Computed values

[hybrid DFT (HSE06)] Ga2Te5 in #87: calculated minimum vertical gap between the valence and conduction bands = 1.56 eV [experiment: Ga2Te5 (I4/m): smallest direct gap = 1.36 eV (film, optical absorption corrected for scattering)]
[r2SCAN+rVV10] Na3LuF6 in Pm: average volume per atom = 13.4 A^3/atom
[DFT (r2SCAN)] TaAlO4 in #12: average volume per atom = 11.8 A^3/atom [experiment: volume = 11.73 Å³/atom (diffraction)]
[DFT-PBEsol] KSnCl3 in R3c: net magnetic moment μ = 0.00 μB per atom
[DFT-PBE] FeZrSi in #62: E_form = -0.77 eV per atom
[DFT-PBEsol] CuPSe3 in #148: mass density = 5.18 g/cm³, D(EF) = 0.69 per eV per atom
[DFT (r2SCAN)] In3Rh2Ti3 in #189: average volume per atom = 17.6 A^3/atom
[DFT-PBE] Ni2ZrGe2 in #139: net magnetic moment μ = 0.00 μB per atom
[DFT (r2SCAN)] YIrC2 in Amm2: net magnetic moment μ = 0.00 μB per atom
[r2SCAN+U] LiScMo3O8 in P3m1: lithium-7 quadrupolar coupling = 0.137 MHz
[PBEsol with the coupling to phonons] ThSb2 in #129: Sommerfeld constant γ = 3.32 mJ/(mol K²)
[r2SCAN+rVV10 with independent particles and HSE06's gap, where absorption reaches 1 per μm] ilmenite-type SnTiO3 in #148 (remark: by direct transitions alone, 0.48 eV above the indirect gap): optical absorption edge taken at α = 1 μm⁻¹ = 2.37 eV
[HSE06 with spin-orbit coupling] CsGeI3 in #38: single-axis share of the spin texture at the conduction band minimum in HSE06 = 99 %, conduction-band-edge spin splitting calculated with HSE06 = 97 meV, HSE06 band-gap energy (SOC included) = 0.92 eV, VB-edge spin splitting Δv from HSE06 = 0.000 meV, αR (CBM, HSE06) = 2.15 eV Å, Rashba parameter at the valence band maximum (HSE06) = 0.02 eV Å [experiment: CsGeI3 (R3m): band gap = 1.6 eV]
[rev-vdW-DF2] MoTaSe2S2 in #187: net magnetic moment μ = 0.00 μB per atom
[hybrid DFT (HSE06)] BNH in #156: calculated minimum vertical gap between the valence and conduction bands = 7.54 eV
[hybrid DFT (HSE06)] CdSrO2 in #141: calculated minimum vertical gap between the valence and conduction bands = 3.44 eV, mass density = 6.42 g/cm³
[r2SCAN+rVV10] Y2MgCBr4 in P-3m1: mass density = 4.50 g/cm³, E_hull (compound itself excluded from the hull) = 2 meV atom⁻¹, cohesive energy (E_coh) = 4.63 eV per atom
[DFT (r2SCAN)] CuNb2C MAX phase: mass density = 7.77 g/cm³, E_hull (compound itself excluded from the hull) = 201 meV atom⁻¹, cohesive energy (E_coh) = 6.32 eV per atom, D(EF) = 0.64 per eV per atom
[PBEsol, Reuss's bound at 300 K] Ag3Ba2Ge5 in #115: BR (300 K, PBEsol) = 61.2 GPa
[r2SCAN+D4] IrTe6Cl3 in R-3c: net magnetic moment μ = 0.00 μB per atom
[HSE06+D3] Bi3TeCl7 in #156: calculated electronic band gap = 3.04 eV
[DFT (r2SCAN)] Rb3NO2I2 in #5: ε_elec from r2SCAN = 2.51
[r2SCAN, from the optical spectrum] SnTl2Ca in #123: free-carrier plasma frequency ωp = 7.26 eV
[r2SCAN+rVV10] LaNaSe2 in #166 (remark: without LO-TO splitting): top zone-centre optical mode = 184 1/cm
[DFT (r2SCAN)] Sc3ErO6 in #2, non-spin-polarized: mass density = 5.30 g/cm³
[Boltzmann equation in PET-MAD, on a structure that the potential relaxed and DFT didn't] ReBa2LiO6 in #225, temperature: 300: direction-averaged lattice thermal conductivity at room temperature from the phonon BTE with a machine-learning interatomic potential = 3.58 W/(m K), maximum directional lattice thermal conductivity κ_lat at room temperature (BTE with MLIP force constants) = 3.58 W/(m K), LTC in the most thermally resistive direction at room temperature from the phonon Boltzmann equation with MLIP force constants = 3.58 W/(m K), κL anisotropy (max/min) at room temperature from the phonon BTE with an ML potential = 1.00, isotropic average of κl at room temperature in the absence of isotopic disorder (MLFF-based Boltzmann transport calculation) = 3.60 W/(m K), mode-averaged relative phonon linewidth ⟨Γ/ω⟩ (MLFF + BTE, 300 K) = 3.3 %
[DFT (r2SCAN)] KNbO3 in Pm-3m: conduction-band density of states effective mass = 1.98 mₑ, smallest principal value of the conduction-band effective mass tensor = 0.46 mₑ, m*e along the heaviest axis = 0.46 mₑ, interband spacing to the next-higher band at the electron band edge = 0.00 eV, hole DOS mass = 7.58 mₑ, smallest principal effective mass of holes = 1.98 mₑ
[DFT (r2SCAN)] CuLa2RbSe4 in #63: mass density = 5.20 g/cm³, cohesive energy (E_coh) = 4.66 eV per atom
[GW (G0W0@r2SCAN)] cubic SnBaO3: calculated electronic band gap = 2.97 eV [experiment: band gap = 3.1 eV (perovskite)]
[DFT (r2SCAN)] InNa4KO4 in #111: net magnetic moment μ = 0.00 μB per atom
[PBEsol, Reuss's bound at 300 K] YCuSi in P63/mmc: BR (300 K, PBEsol) = 94 GPa
[DFT (r2SCAN)] PbLiF3 in #160: mass density = 7.37 g/cm³, E_hull (compound itself excluded from the hull) = 13 meV atom⁻¹, cohesive energy (E_coh) = 4.18 eV per atom